Sr2PtH4 (I4/mmm), +1% (001) biaxial strain | HSE06 | V/N: 15 Å³ per atom
hexagonal diamond silicon, ε_[0001] = +0.5%, uniaxial | PBEsol | lowest zone-centre optic mode frequency (negative when imaginary): 96.08 1/cm | average lattice thermal conductivity at 300 K: 101.2 W m⁻¹ K⁻¹ | lattice thermal conductivity κ_⊥ (normal to c) at 300 K: 104.5 W m⁻¹ K⁻¹ | κ_L along the c axis at 300 K: 94.51 W m⁻¹ K⁻¹ | Tr(κ_L)/3 at 300 K with zero isotopic mass variance: 106.0 W m⁻¹ K⁻¹ [lab value: unstrained Si (Fd-3m): thermal conductivity 150 W/(m K) (bulk); unstrained Si (diamond cubic, Fd-3m): thermal conductivity 150 W/(m K) (300 K); unstrained Si (diamond, Fd-3m): thermal conductivity 1.5 W/(cm K)]
L12 Pt3In, ε_[111] = +2.25%, uniaxial | optB88-vdW | density of states within about 0.2 eV of the Fermi energy: 0.817 states/eV per atom | mean Fermi speed: 3.709 10⁵ m/s | strain-induced change in total energy: 5.293 meV atom⁻¹ | uniaxial stress (tension positive): 4.410 GPa
K2Li2ZrSe4 (C222) | PBEsol | V/N: 28 Å³ per atom
KNaCdO2 (C2/m) | PBEsol | effective mass of electrons: 0.29 mₑ
Zn4SSeTe2 (R3m) | PBEsol | hole effective mass m_h* harmonically averaged over directions: 0.200 mₑ
L21 ZrPd2Al | MACE-MPA-0 (machine-learned potential) | V/N: 17 Å³ per atom
Ti2MoPt (Fm-3m) | HSE06 | lowest zone-centre optic mode frequency (negative when imaginary): 190.0 1/cm
Ta2Nb4AsP5 (Cm) | r²SCAN | heat of formation: -1.0 eV per atom
Ga2Al3PN4 (R3m) | SevenNet-0 (machine-learned potential) | elastic constant C44: 51.16 GPa | ν (Hill average): 0.320 | empirical Vickers hardness estimate: 9.666 GPa | longitudinal wave velocity of the polycrystalline aggregate: 7.742 km/s | transverse wave speed c_T in a polycrystalline solid: 3.984 km/s | Debye temperature Θ_D from the average sound velocity: 570.0 K
copper selenophosphate (P-43m), -0.5% (001) biaxial strain | PBEsol | calculated E_gap: 0.0 eV [lab value: unstrained Cu3PSe4 (Pmn21): band gap 1.35 eV (optical band gap)]
Zn2As2O7 (C2/c) | r²SCAN+rVV10 | V/N: 12 Å³ per atom
Cd2AsP3 (C2) | PET-MAD-S 1.6 (machine-learned potential) | average lattice thermal conductivity at 300 K: 4.035 W m⁻¹ K⁻¹ | Tr(κ_L)/3 at 300 K with zero isotopic mass variance: 4.086 W m⁻¹ K⁻¹
Hf2PtSe6 (P-3m1) | HSE06+D3(BJ) | calculated direct band gap: 1.465 eV
tin disulfide (Fd-3m), ε_[001] = -1.2%, uniaxial | HSE06 | calculated direct band gap: 2.178 eV | strain-induced change in total energy: 0.551 meV atom⁻¹ | uniaxial stress (tension positive): -0.611 GPa [lab value: unstrained SnS2 (P-3m1): smallest direct gap 2.88 eV (optical measurement)]
Cd2SnS2Te (P3m1) | PBEsol | heat of formation: -0.4 eV per atom
Sr2ScRuO6 (Fm-3m) | HSE06 (remark: not the ground state) | highest spin moment of any atom: 1.826 μ_B [lab value: Sr2ScRuO6 (P21/c): ordered moment 1.97 μB (for Ru, 3 K, neutron powder diffraction)]
SrTeO4 (R-3m) | r²SCAN | effective mass of electrons: 0.45 mₑ
Ba2HfS2Se2 (I4/mmm) | HSE06 | effective mass of electrons: 0.27 mₑ
MgYPt4 (F-43m) | PBEsol | density of states within about 0.2 eV of the Fermi energy: 0.436 states/eV per atom | isotropic shear modulus μ (Hill approximation): 76.27 GPa | E_VRH: 200.7 GPa | elastic constant C11: 260.2 GPa | elastic constant C12: 142.6 GPa | elastic constant C44: 90.75 GPa
MgLu2O4 (Fd-3m) | r²SCAN | ρ_calc: 7.695 g/cm³ | mean nearest-neighbor separation: 2.115 Å | cell length a: 9.112 Å | ⟨d⟩ from the Mg site to its 4 NNs: 2.072 Å
Sc2NiZn3 (R-3m) | HSE06 (remark: doubtful: it includes the strain energy of another functional's geometry) | heat of formation: -0.4 eV per atom
Ba2RuRhSn2 (P-4m2) | PET-MAD-S 1.6 (machine-learned potential) | V/N: 29 Å³ per atom
Be2Cd3S3Se2 (R3m) | r²SCAN | lowest zone-centre optic mode frequency (negative when imaginary): 21.06 1/cm